Simulation summary

(1 1 0)-oriented chalcopyrite magnesium silicon nitride surface, film thickness 9.8 Å by HSE06@PBE -> computed band gap 3.94 eV [measured: bulk MgSiN2 (wurtzite-type superstructure, orthorhombic, Pna21): band gap = 5.6 eV (powder, X-ray absorption and emission spectroscopy)]
carborundum [No. 139], neutral C vacancy, +2% biaxial (001) strain, 32-atom supercell, Si-rich conditions by vdW-DF-cx (remark: doubtful: it includes the strain energy of another functional's geometry) -> defect formation energy 1.34 eV
(0 0 1)-oriented LiAgF4 surface [No. 14], film thickness 12.1 Å by PBEsol -> electron affinity 7.78 eV
MnCoAlSi [No. 216], Bi-on-Si substitution, 1 out of 8 by MACE-MPA-0 (machine-learned potential) -> substitution energy 4.12 eV
InAlO3 [No. 9] by SevenNet-l3i5 (machine-learned potential) -> energy of formation -2.20 eV per atom
NaLiTaNbO6 [R3] by SevenNet-0 (machine-learned potential) -> elastic constant C44 41.06 GPa, highest zone-centre vibration of the computed cell 888.4 cm⁻¹, energy of mixing from Li2TaNbO6 and Na2TaNbO6 in the R3 structure 14.17 meV/atom, Poisson's ratio (Hill average) 0.272, longitudinal speed of sound in a polycrystal 5.311 km/s, transverse speed of sound in a polycrystal 2.974 km/s
CuAlTi2O6 [No. 146] by MACE-MPA-0 (machine-learned potential) -> elastic constant C44 61.54 GPa, Poisson's ratio (Hill average) 0.325, longitudinal speed of sound in a polycrystal 7.905 km/s, transverse speed of sound in a polycrystal 4.023 km/s, elastic Debye temperature 620.6 K
CePd2Si2 [No. 139], at a (001) biaxial strain of -1.6% by PBEsol -> lattice constant a 4.066 Å, lattice constant c 10.16 Å [measured: unstrained CePd2Si2 (ThCr2Si2 type, I4/mmm): a = 4.237, c = 9.888 Å (powder diffraction)]
copper [No. 225], substitutional Co, 1 out of 27 by PBE -> density of states within about 0.4 eV of the Fermi level 0.401 states/eV per atom, spin polarisation near the Fermi level -24.96 %, net spin moment of the cell 0.705 μB, largest spin moment on one atom 0.972 μB
(0 1 0)-oriented W3Ag surface [No. 65], film thickness 6.6 Å by PBE -> computed band gap 0.00 eV
(0 1 0)-oriented W3GeSi5 surface [No. 42], film thickness 6.9 Å by r²SCAN -> work function 4.34 eV
(0 1 0)-oriented magnesium metavanadate surface [No. 12], film thickness 5.2 Å by PBE -> surface energy 0.30 J/m²
SnSi2Ge3 [No. 156] by PBEsol -> shear modulus (Hill average) 43.30 GPa, Young's modulus (Hill average) 107.3 GPa, elastic constant C11 129.3 GPa, elastic constant C12 40.47 GPa, elastic constant C13 33.07 GPa, elastic constant C33 145.9 GPa
Ti4IrNi3Si4 [No. 6], neutral Ni vacancy (site 1 of 3), supercell of 24 atoms by r²SCAN -> density of states within about 0.4 eV of the Fermi level 0.631 states/eV per atom
CaPd5 [No. 191], Au-on-Pd substitution (8-fold site), 1 out of 30 by AM05 (remark: doubtful: it includes the strain energy of another functional's geometry) -> substitution energy -0.22 eV
Ga2HfMoO8 [No. 8] by r²SCAN -> energy of formation -2.48 eV per atom